Simulation summary

monoclinic niobium zirconium boride Nb2Zr2B3 (space group No. 12) | r2SCAN meta-GGA | volume: 15.0 Å³ per atom
monoclinic CaAsP (space group No. 6) | vdW-DF2 | volume: 23.8 Å³ per atom
CoFe (space group Cmme) | EAM (force field) | volume: 11.4 Å³ per atom; vs expt.: CoFe (Pm-3m): volume = 11.66 Å³/atom (diffraction)
orthorhombic ZnIn2Se2S2 (space group No. 35) | vdW-DF | volume: 28.2 Å³ per atom